DFT results

| crystal | space group | case | experimental value | theory | volume [Å³/atom] |
|---|---|---|---|---|---|
| C5H3ClN2O2 | P1 | - | volume = 11.50 Å³/atom (100 K, diffraction) | vdW-DF3-opt1 | 10.8 |
| TiFeIrZn | F-43m | - | - | DFT-PBEsol | 13.1 |
| Mg2Cd3Se5 | R-3m | - | - | DFT-HSE06 | 22.0 |
| ordered CdS0.5Te0.5 | Pmn21 | at a pressure of 1.5 GPa | - | SCAN+rVV10 | 28.5 |
| Au2Cu2In | C2/m | - | - | SevenNet-l3i5 (machine-learned potential) | 16.5 |
| L12 SnPt3 | Pm-3m | - | volume = 16.00 Å³/atom (diffraction) | TM | 16.1 |
| BaZn2Ni | R-3m | - | - | DFT-r2SCAN | 22.5 |
| SrLa3Al8 | P3m1 | - | - | TM | 22.2 |
| Ba2HgO2Br2 | C2/m | - | - | SevenNet-l3i5+D3(BJ) (machine-learned potential) | 26.8 |
| Na2PbSnCl6 | R3 | - | - | DFT-r2SCAN | 28.7 |
| Ga3AlBi3N | Pmm2 | - | - | OFR2 | 23.4 |
| Cd6SSe2Te3 | Pm | - | - | DFT-PBEsol | 30.3 |